[GFN1-xTB (tight binding)] SnGe7 (Cm), +2% biaxial strain in the (001) plane: volume = 25.7 Å^3/atom
[PBE+U] CrO3Sc (#161), antiferromagnetic order between adjacent (10-10) planes: calculated bandgap = 2.54 eV
[PBEsol] O3SnSr (#74), P = 2.5 GPa: volume = 13.1 Å^3/atom; vs measured: O3SnSr (Pnma) at ambient pressure: volume 13.13 Å³/atom (diffraction)
[PBE0+D3(BJ)] Nb2O5 (#139): calculated lowest direct bandgap = 3.103 eV; vs measured: Nb2O5 (orthorhombic, Pbam): band gap 3.5 eV
[PBEsol] La2Li2O10Ti3 (#139), P = 4 GPa: directional harmonic mean hole mass ⟨1/mh*⟩⁻¹ = 1.330 m_e
[TPSS] As2MoP2W (#8) (remark: doubtful: it includes the strain energy of another functional's geometry): enthalpy of formation = -0.25 eV atom⁻¹
[PBEsol] Mg5Zn2O7 (R-3m): volume = 9.5 Å^3/atom
[PBE] LiNiO2 (#123), (110) biaxial strain, ε = +1.5%: total magnetic moment per atom = 0.04 μB per atom
[MACE-MPA-0 (machine-learned potential)] Bi2AlFeO6 (R3) (remark: not the ground state): arithmetic mean of the Voigt and Reuss shear moduli = 48.40 GPa, Young's modulus E in the Hill approximation = 125.8 GPa, C11 = 220.6 GPa, C12 = 106.4 GPa, C13 = 38.21 GPa, C33 = 164.9 GPa
[WC] I2Na4Se2Sr (#123): calculated bandgap = 2.10 eV
[r2SCAN] AlN4ScY2 (#99): volume = 12.6 Å^3/atom
[PET-OMat-S (machine-learned potential)] AlFe3O6 (#146): arithmetic mean of the Voigt and Reuss shear moduli = 94.84 GPa, Young's modulus E in the Hill approximation = 245.1 GPa, C11 = 346.1 GPa, C12 = 150.1 GPa, C13 = 121.5 GPa, C33 = 301.3 GPa
[PBE] geikielite (MgTiO3) (R-3): calculated lowest direct bandgap = 3.642 eV; vs measured: band gap 3.7 eV (geikielite)
[PBE] ordered Ta0.5Nb0.5N (#44): DOS within ~0.4 eV of EF = 0.089 states/eV per atom, ΔE relative to the P-6m2 ordered structure (25% unlike pairs) = 0.515 meV atom⁻¹
[PBEsol] NbTi3Si4 (Pmmm): largest Nb–ligand distance in the first coordination shell = 2.877 Å
[PBE] Cu4MgPb (#187), P = 10 GPa: volume = 14.4 Å^3/atom
[LDA] ordered Zr0.5Ti0.5O2 (#7), (010) biaxial strain, ε = -1.2% (remark: doubtful): effective mass of electrons = 1.83 m_e
[PBE] ordered Si0.5Sn0.5 (#156), (11-20) biaxial strain, ε = -1%: DOS within ~0.2 eV of EF = 0.151 states/eV per atom, strain energy Es = 1.759 meV atom⁻¹, mean in-plane stress σ∥ (positive = tensile) = -1.028 GPa
[r2SCAN] AlBN4Y2 (#8), P = 5 GPa: calculated lowest direct bandgap = 2.561 eV
[PBE+D3(BJ)] AgAlBr2Cl2 (#8): mean distance d_avg of the 5 nearest atoms from the Ag site = 2.797 Å
[PBE] B1 FRb: calculated lowest direct bandgap = 5.831 eV; vs measured: band gap 10.3 eV (rock salt, mostly low-temperature values)
[SCAN] S (#154), P = 3 GPa: effective mass of electrons = 0.94 m_e
[PBE] ordered Hf0.5Ti0.5O2 (#7), +0.5% axial strain in the [100] direction (remark: doubtful: the differences between the cells may be largely numerical noise or rounding): effective mass of electrons = 2.01 m_e
[vdW-DF-cx] BrGaS (#59): effective mass of electrons = 0.56 m_e